Computed values

When In7Sn2 (P-31m) is calculated with hybrid DFT (HSE06), the lowest Γ-point phonon frequency excluding acoustic modes (imaginary reported as negative) is 31.64 cm^-1.
We ran DFT (r2SCAN) on RuB (ruthenium monoboride) (P-6m2, #187) ((11-20)-plane biaxial strain: +2.4%) and found that its lowest Γ-point phonon frequency excluding acoustic modes (imaginary reported as negative) is 481.6 cm^-1.
When Sn2TiS3Se3 (R3, #146) is calculated with r2SCAN+rVV10, the lowest Γ-point phonon frequency excluding acoustic modes (imaginary reported as negative) is 61.01 cm^-1.
We ran SG4 on Cs4BeAs2 (R-3m, #166) and found that its lowest Γ-point phonon frequency excluding acoustic modes (imaginary reported as negative) is 31.43 cm^-1.
When CaMgPH (R-3m, #166) ((11-20)-plane biaxial strain: +2%) is calculated with DFT-PBEsol, the lowest Γ-point phonon frequency excluding acoustic modes (imaginary reported as negative) is 116.5 cm^-1.
When Na2SrPbBr6 (R3, #146) (lattice parameters set to Na2SrPbCl6 values) is calculated with DFT-PBEsol, the lowest Γ-point phonon frequency excluding acoustic modes (imaginary reported as negative) is 34.79 cm^-1, the relative permittivity ε_r (electronic contribution, averaged over directions) is 3.872, the directionally averaged long-wavelength refractive index is 1.968 and the extraordinary minus ordinary refractive index is -0.031.
When Mg3ZnAg2 (P4/mmm, #123) is calculated with DFT-PBEsol, the lowest Γ-point phonon frequency excluding acoustic modes (imaginary reported as negative) is 80.28 cm^-1, the 300 K lattice-scattering resistivity in the basal plane is 5.816 micro-ohm cm, the phonon-limited resistivity along the c axis at 300 K is 6.653 micro-ohm cm, the EPC constant λ is 0.321 and the electron mean free path at 300 K is 17.93 nm.
When CdCN2 (cadmium cyanamide) (R-3m, #166) is calculated with PET-OMat-S (machine-learned potential), the lowest Γ-point phonon frequency excluding acoustic modes (imaginary reported as negative) is 177.6 cm^-1.
When Li2TiF6 (lithium hexafluorotitanate) (P-31m, #162) (shear strain of +3.38% between the [0001] and [1-100] directions) is calculated with DFT-PBEsol, the lowest Γ-point phonon frequency excluding acoustic modes (imaginary reported as negative) is 166.3 cm^-1, the relative permittivity ε_r (electronic contribution, averaged over directions) is 2.579 and the directionally averaged long-wavelength refractive index is 1.606.
When RuPt3 (Pm-3m, #221) is calculated with DFT (r2SCAN), the lowest Γ-point phonon frequency excluding acoustic modes (imaginary reported as negative) is 126.4 cm^-1, the EPC constant λ is 0.494 and the electron mean free path at 300 K is 4.597 nm.
When Ruddlesden-Popper Ba2ZrO4 ((001)-plane biaxial strain: -1.5%) is calculated with hybrid DFT (HSE06), the lowest Γ-point phonon frequency excluding acoustic modes (imaginary reported as negative) is 84.88 cm^-1.
We ran hybrid DFT (HSE06) on TiRh2Ge2 (I4/mmm, #139) and found that its lowest Γ-point phonon frequency excluding acoustic modes (imaginary reported as negative) is 88.08 cm^-1.
We ran DFT (r2SCAN) on Mg4Si3GeN8 (P1, #1) ([010] axis strained uniaxially by -1.2%) and found that its lowest Γ-point phonon frequency excluding acoustic modes (imaginary reported as negative) is 199.6 cm^-1, its relative permittivity ε_r (electronic contribution, averaged over directions) is 4.204 and its directionally averaged long-wavelength refractive index is 2.050.
When BaMg2PAs (P3m1, #156) is calculated with DFT (r2SCAN), the lowest Γ-point phonon frequency excluding acoustic modes (imaginary reported as negative) is 94.18 cm^-1, the lattice thermal conductivity at 300 K, averaged over x, y and z is 5.512 W/(m K), the lattice thermal conductivity perpendicular to the c axis at 300 K is 6.003 W/(m K), the c-axis lattice thermal conductivity at 300 K is 4.531 W/(m K) and the κ_l,avg (300 K, no isotope scattering) is 5.593 W/(m K).
When Al3P2As (C222, #21) is calculated with PET-OMAD-S (machine-learned potential), the lowest Γ-point phonon frequency excluding acoustic modes (imaginary reported as negative) is 94.00 cm^-1, the lattice thermal conductivity at 300 K, averaged over x, y and z is 34.62 W/(m K) and the κ_l,avg (300 K, no isotope scattering) is 34.62 W/(m K).
When TiSiC2 (P-4m2, #115) ([001] axis strained uniaxially by -1%) is calculated with DFT-PBEsol, the lowest Γ-point phonon frequency excluding acoustic modes (imaginary reported as negative) is 141.3 cm^-1.
When 3R-gallium(II) selenide ([1-100] axis strained uniaxially by -1%) is calculated with DFT (LDA), the lowest Γ-point phonon frequency excluding acoustic modes (imaginary reported as negative) is 56.38 cm^-1.
When K2PbGeBr6 (R3, #146) (at p = 3 GPa) is calculated with DFT (r2SCAN), the lowest Γ-point phonon frequency excluding acoustic modes (imaginary reported as negative) is 22.77 cm^-1.
When NiAgAl2 (Fm-3m, #225) is calculated with HSE12s, the lowest Γ-point phonon frequency excluding acoustic modes (imaginary reported as negative) is 109.8 cm^-1.
When SnSTe (C2/m, #12) is calculated with rev-vdW-DF2, the lowest Γ-point phonon frequency excluding acoustic modes (imaginary reported as negative) is 52.02 cm^-1.
When In3Ga2Bi2 (C2/m, #12) is calculated with DFT-PBEsol, the lowest Γ-point phonon frequency excluding acoustic modes (imaginary reported as negative) is 24.82 cm^-1.
When InGa3N4 (P-4m2) is calculated with DFT-PBEsol, the lowest Γ-point phonon frequency excluding acoustic modes (imaginary reported as negative) is 106.9 cm^-1, the lattice thermal conductivity at 300 K, averaged over x, y and z is 87.57 W/(m K), the lattice thermal conductivity perpendicular to the c axis at 300 K is 101.6 W/(m K), the c-axis lattice thermal conductivity at 300 K is 59.48 W/(m K) and the κ_l,avg (300 K, no isotope scattering) is 99.71 W/(m K). Experiment gives In0.25Ga0.75N (alloy, P63mc) a thermal conductivity of 2.8 W/(m K) (film, 608 nm, 295 K, time-domain thermoreflectance).
When cristobalite-type PNO (I2_12_12_1, #24) is calculated with DFT (r2SCAN), the lowest Γ-point phonon frequency excluding acoustic modes (imaginary reported as negative) is 229.3 cm^-1, the lattice thermal conductivity at 300 K, averaged over x, y and z is 58.19 W/(m K) and the κ_l,avg (300 K, no isotope scattering) is 58.26 W/(m K).
We ran DFT (r2SCAN) on MgHg3S4 (P3m1, #156) and found that its lowest Γ-point phonon frequency excluding acoustic modes (imaginary reported as negative) is 20.51 cm^-1.
When HfV2WO10 (P4) is calculated with hybrid DFT (HSE06), the lowest Γ-point phonon frequency excluding acoustic modes (imaginary reported as negative) is 49.00 cm^-1.
When MgTe (R-3m) (+1% biaxial strain in the (0001) plane) is calculated with MACE-MPA-0+D3(BJ) (machine-learned potential), the lowest Γ-point phonon frequency excluding acoustic modes (imaginary reported as negative) is 61.94 cm^-1.
We ran DFT-PBEsol on PtPbAsO6 (P312, #149) and found that its lowest Γ-point phonon frequency excluding acoustic modes (imaginary reported as negative) is 93.78 cm^-1.
When MgCeSn (I4/mmm, #139) ((100)-plane biaxial strain: +1%) is calculated with PET-OMat-S (machine-learned potential), the lowest Γ-point phonon frequency excluding acoustic modes (imaginary reported as negative) is 50.94 cm^-1.
We ran DFT (r2SCAN) on CuAlSTe (Cc, #9) ((001)-plane biaxial strain: +2%) and found that its lowest Γ-point phonon frequency excluding acoustic modes (imaginary reported as negative) is 70.91 cm^-1, its relative permittivity ε_r (electronic contribution, averaged over directions) is 7.463 and its directionally averaged long-wavelength refractive index is 2.732.
When YScAlN3 (P3m1) is calculated with PET-OMAD-S (machine-learned potential), the lowest Γ-point phonon frequency excluding acoustic modes (imaginary reported as negative) is 143.0 cm^-1.
When BaSrPb2O6 (Imm2, #44) is calculated with DFT (r2SCAN), the lowest Γ-point phonon frequency excluding acoustic modes (imaginary reported as negative) is -58.59 cm^-1.
We ran PET-OMat-S (machine-learned potential) on Cd2HgS2Te (Imm2, #44) and found that its lowest Γ-point phonon frequency excluding acoustic modes (imaginary reported as negative) is 26.71 cm^-1.